Simulation summary

## trigonal ordered GaSe₀.₇₅S₀.₂₅ (P3m1)
PBE+D3(BJ) results
average volume per atom: 23.8 Å³ per atom

## rhombohedral PbSi₅N₈ (R3̄m), ε_biax = +4.5% in the (0001) plane
DFT (PBE) results
calculated band gap Eg: 0.70 eV

## alpha-cristobalite SiO₂ (P4₁2₁2)
DFT (PBEsol) results
average volume per atom: 12.7 Å³ per atom
measured: volume 14.35 Å³/atom (diffraction)

## trigonal ordered Cd₀.₅Zn₀.₅Se (P3m1)
DFT (PBEsol) results
remark: without LO-TO splitting
highest phonon wavenumber at q = 0 (without LO–TO splitting): 209 1/cm

## monoclinic TiSi₂O₆ (C2)
rigid-ion Morse (force field) results
average volume per atom: 14.4 Å³ per atom

## tetragonal ordered Sn₀.₀₆₂₅Ge₀.₀₆₂₅Si₀.₈₇₅ (P4̄2m)
GFN1-xTB (tight binding) results
arithmetic mean of the Voigt and Reuss shear moduli: 42.08 GPa
Hill-averaged Young's modulus: 107.9 GPa
elastic tensor component C11: 124.1 GPa
elastic tensor component C12: 61.44 GPa
elastic tensor component C13: 62.22 GPa
elastic tensor component C33: 124.2 GPa

## ScGaB2N4 (P-42m)
SCAN results
electron effective mass: 1.08 mₑ

## rhombohedral GaS (R3m)
PET-OMAD-S+D3(BJ) (machine-learned potential) results
average volume per atom: 20.1 Å³ per atom
measured: GaS (P63/mmc): volume 21.57 Å³/atom (diffraction)

## ferberite (FeWO₄) (P2/c)
PET-OMat-S (machine-learned potential) results
average volume per atom: 11.8 Å³ per atom
measured: volume 11.26 Å³/atom (diffraction)

## monoclinic Ti₂W₂Cu (Cm)
MACE-MPA-0 (machine-learned potential) results
heat of formation: 0.07 eV/atom

## rhombohedral Rh₂S₃ (R3̄c), at 6 GPa
DFT (PBE) results
unit-cell edge length a: 5.943 Å
lattice parameter c: 15.57 Å
calculated density: 6.316 g/cm³
mean NN distance: 2.325 Å
shortest S–X distance (X in the first shell): 2.325 Å
longest S bond length in the first coordination shell: 2.377 Å
measured: Rh2S3 (Pbcn) at ambient pressure: density 6.4 g/cm³ (298 K)

## orthorhombic LaZnSn (Ima2)
AM05 results
average volume per atom: 25.0 Å³ per atom